{"formula": "MgPbTe4Zn2", "sg": "P-4m2, no. 115", "xc": "MACE-MPA-0 (machine-learned potential)", "remark": "without LO-TO splitting", "highest-frequency Γ mode without LO–TO splitting [cm⁻¹]": 251}
{"formula": "CsN2", "sg": "I4/mmm, no. 139", "xc": "DFT-PBEsol", "volume [Å³ per atom]": 24.8}
{"formula": "ordered YSc0.5In0.5N2", "sg": "R3m, no. 160", "xc": "DFT (r2SCAN)", "calculated band gap [eV]": 1.27}
{"formula": "ordered CdSe0.25Te0.75", "sg": "Pmm2, no. 25", "xc": "DFT-PBEsol", "cell parameter a [Å]": 4.525, "b [Å]": 9.054, "lattice parameter c [Å]": 6.371, "calculated density [g/cm3]": 5.798, "mean nearest-neighbour (NN) spacing [Å]": 2.728}
{"formula": "ordered Si0.5Ge0.25Sn0.25", "sg": "Pm, no. 6", "case": "+1.5% biaxial strain in the (010) plane", "xc": "GFN1-xTB (tight binding)", "remark": "without LO-TO splitting", "highest-frequency Γ mode without LO–TO splitting [cm⁻¹]": 481}
{"formula": "aluminum niobate", "sg": "I-4m2, no. 119", "xc": "DFT-PBEsol", "hole conductivity effective mass (directional harmonic mean) [m₀]": 2.551, "shear modulus (VRH average) [GPa]": 66.59, "polycrystalline Young's modulus (Hill) [GPa]": 178.4, "C11 [GPa]": 363.9, "C12 [GPa]": 119.9}
{"formula": "rock-salt aluminum nitride", "xc": "LAK", "volume [Å³ per atom]": 8.2, "experimental value": "AlN (P63mc): volume 10.43 Å³/atom (diffraction)"}
{"formula": "ordered GeS0.5Te0.5", "sg": "Cm, no. 8", "case": "-2.4% uniaxial strain along [100]", "xc": "DFT-PBE", "remark": "doubtful", "cell parameter a [Å]": 7.350}
{"formula": "ThP2C", "sg": "R-3m", "case": "on the lattice of ThB2C", "xc": "DFT (r2SCAN)", "mean nearest-neighbour (NN) spacing [Å]": 1.787, "average first-shell bond length around the P site [Å]": 1.513}
{"formula": "Hf3Si3N8", "sg": "R3", "case": "+2.25% uniaxial strain along [0001]", "xc": "HSE06@PBE", "calculated band gap [eV]": 4.00}
{"formula": "Nd2O4Pd", "sg": "I4/mmm, no. 139", "xc": "SevenNet-0 (machine-learned potential)", "shear modulus (VRH average) [GPa]": 40.83, "polycrystalline Young's modulus (Hill) [GPa]": 111.1, "C11 [GPa]": 258.5, "C12 [GPa]": 168.8, "C13 [GPa]": 65.41, "C33 [GPa]": 159.8}
{"formula": "CoRu2Sn", "sg": "Pm-3m, no. 221", "xc": "DFT-PBEsol", "volume [Å³ per atom]": 14.2}
{"formula": "Cu3SeTe2", "sg": "P-6m2, no. 187", "xc": "DFT-PBEsol", "electronic DOS in a window of about ±0.4 eV centered on the Fermi energy [states/eV per atom]": 0.356}
{"formula": "AlCNi3", "sg": "Pm-3m", "xc": "MACE-MPA-0 (machine-learned potential)", "lowest ω_opt(Γ) (< 0 if imaginary) [cm⁻¹]": 54.37}
{"formula": "GeMnO2", "sg": "P4mm, no. 99", "xc": "DFT (LDA)", "remark": "doubtful: it includes the strain energy of another functional's geometry", "formation energy from the elements [eV atom⁻¹]": -1.29}
{"formula": "wurtzite indium arsenide", "xc": "PET-OMat-S+D3(BJ) (machine-learned potential)", "C44 [GPa]": 21.01, "ν (Hill average)": 0.298, "empirically estimated Vickers hardness [GPa]": 3.722, "polycrystalline P-wave velocity [km/s]": 3.943, "transverse sound velocity vt of the polycrystalline aggregate [km/s]": 2.116, "elastic Debye temperature θD [K]": 230.0, "experimental value": "InAs (F-43m): Poisson's ratio 0.282 (isotropic average of measured elastic constants), microindentation hardness 380 kgf/mm², longitudinal speed of sound 4.2 km/s, transverse speed of sound 2.35 km/s; InAs (sphalerite, F-43m): Debye temperature 249 K (0 K)"}
{"formula": "N8TaW7", "sg": "Fmm2, no. 42", "xc": "PET-OMat-S (machine-learned potential)", "formation energy from the elements [eV atom⁻¹]": -0.34}
{"formula": "MgSe3Zn2", "sg": "P3m1, no. 156", "xc": "MACE-MPA-0 (machine-learned potential)", "bulk modulus B [GPa]": 52}
{"formula": "ordered AlP0.2As0.8", "sg": "Cm, no. 8", "xc": "DFT (r2SCAN)", "formation energy from the elements [eV atom⁻¹]": -0.65}
{"formula": "Ga2S2Te", "sg": "I4_1md, no. 109", "case": "at 1 GPa", "xc": "DFT-PBEsol", "cell parameter a [Å]": 7.001, "lattice parameter c [Å]": 10.03, "calculated density [g/cm3]": 4.474, "mean nearest-neighbour (NN) spacing [Å]": 2.352, "shortest S–neighbor distance in the first coordination shell [Å]": 2.300, "longest S–X distance (X = first-shell neighbor) [Å]": 2.348}
{"formula": "ordered CdSe0.5Te0.5", "sg": "R3m, no. 160", "xc": "DFT-PBE", "volume [Å³ per atom]": 32.9}
{"formula": "zinc-blende cadmium sulfide", "case": "+1.5% biaxial strain in the (110) plane", "xc": "DFT-PBEsol", "electron band mass [m₀]": 0.11, "experimental value": "unstrained CdS (wurtzite, zincblende): electron mass 0.21 m_e (300 K)"}
{"formula": "NbO5Ta", "sg": "C2/m, no. 12", "case": "+2% uniaxial strain along [010], other dimensions held", "xc": "DFT-PBE", "mean nearest-neighbour (NN) spacing [Å]": 1.954, "shortest Nb–neighbor distance in the first coordination shell [Å]": 1.913, "longest Nb–X distance (X = first-shell neighbor) [Å]": 2.237}
{"formula": "C15 ZrFe2", "sg": "Fd-3m", "xc": "RPBE", "electronic DOS in a window of about ±0.2 eV centered on the Fermi energy [states/eV per atom]": 0.744, "DOS spin polarization near EF [%]": -16.42, "maximum atom-resolved spin moment [μ_B]": 1.857, "experimental value": "ordered moment 2.11 μB (for Fe, leaving out a diffuse negative magnetisation, at 4.2 K, by polarised neutron diffraction, on a single crystal)"}
{"formula": "N6TiZr5", "sg": "P-6m2, no. 187", "xc": "DFT (r2SCAN)", "formation energy from the elements [eV atom⁻¹]": -1.90}
{"formula": "spinel MgO4Rh2", "case": "-3% uniaxial strain along [001]", "xc": "PET-OMat-S (machine-learned potential)", "volume [Å³ per atom]": 11.4, "experimental value": "unstrained MgO4Rh2 (Fd-3m): volume 11.08 Å³/atom (diffraction)"}
{"formula": "ordered Mg0.5Cd0.5Ga2O4", "sg": "F-43m, no. 216", "xc": "SevenNet-0+D3(BJ) (machine-learned potential)", "bulk modulus B [GPa]": 170}
{"formula": "HfPtSe3Te", "case": "2D form, -0.8% biaxial strain in its plane", "xc": "DFT-PBEsol", "mean nearest-neighbour (NN) spacing [Å]": 2.568, "distance between the outermost atomic planes [Å]": 3.771, "shortest Se–neighbor distance in the first coordination shell [Å]": 2.510, "longest Se–X distance (X = first-shell neighbor) [Å]": 2.717}
{"formula": "cubic boron phosphide", "case": "+0.75% biaxial strain in the (001) plane", "xc": "PET-OMat-S (machine-learned potential)", "remark": "without LO-TO splitting", "highest-frequency Γ mode without LO–TO splitting [cm⁻¹]": 791, "experimental value": "unstrained BP (zinc blende, F-43m): highest zone-centre phonon 794 cm⁻¹ (300 K, Raman scattering)"}
{"formula": "Cu5Pd4Sn3", "sg": "P3m1, no. 156", "xc": "PET-OMat-S (machine-learned potential)", "volume [Å³ per atom]": 15.4}
{"formula": "CoCuSeTe", "sg": "R3m, no. 160", "xc": "PET-OMat-S (machine-learned potential)", "C44 [GPa]": 18.90, "ν (Hill average)": 0.388, "polycrystalline P-wave velocity [km/s]": 3.786, "transverse sound velocity vt of the polycrystalline aggregate [km/s]": 1.618, "elastic Debye temperature θD [K]": 208.7}
{"formula": "SnO2", "sg": "P42/nmc", "xc": "PET-OMat-S+D3(BJ) (machine-learned potential)", "volume [Å³ per atom]": 11.7, "experimental value": "SnO2 (P42/mnm): volume 11.92 Å³/atom (diffraction)"}